Computed values

[vdW-DF-cx] PbLi2GeS4 [I-42m]: E_form = -0.86 eV/atom
[HSE06, corrected for spin-orbit coupling] K2HgC4N4 [Fd-3m]: E_form = 0.02 eV/atom; vs experimental value: formation enthalpy -32.2 kJ/mol, or -0.0303 eV/atom
[vdW-DF3-opt2] fluorite UO2: E_form = -3.48 eV/atom; vs experimental value: formation enthalpy -259 kcal/mol, or -3.74 eV/atom (298 K)
[HSEsol] demicheleite-(Br) (BiSBr): E_form = -0.59 eV/atom; vs experimental value: formation enthalpy -168 kJ/mol (give or take 0.02, at 298 K, from decomposition pressures)
[vdW-DF3-opt2] L12 LuPt3 [Pm-3m]: E_form = -1.05 eV/atom
[optB86b-vdW] cubic SnCsCl3 [Pm-3m]: E_form = -1.65 eV/atom
[r2SCAN+D4] In4Te3 [Pnnm]: E_form = -0.39 eV/atom; vs experimental value: formation enthalpy -235.5 kJ/mol (powder, 298.15 K, bomb calorimetry of the reaction with Te to InTe)
[BEEF-vdW] spinel Cr2CdS4: E_form = -0.76 eV/atom